With GGA-PBEsol, we obtain for ZrWN (P3m1) a formation energy of -0.76 eV/atom.

Calculations on tetragonal HfVNbN3 (I4mm) with r²SCAN+SOC (remark: doubtful: it includes the strain energy of another functional's geometry) yield a formation energy of -1.39 eV/atom.

Calculations on tetragonal B4PAsSb2 (I-42m) with LDA (remark: doubtful: it includes the strain energy of another functional's geometry) yield a formation energy of 0.15 eV/atom.

With r²SCAN, we obtain for hexagonal strontium disilicide (SrSi2) (P6/mmm) a formation energy of -0.36 eV/atom. When SrSi2 (I41/amd) is measured, the formation enthalpy is -120.9 kJ/mol (298 K, Knudsen effusion mass spectrometry and weight loss).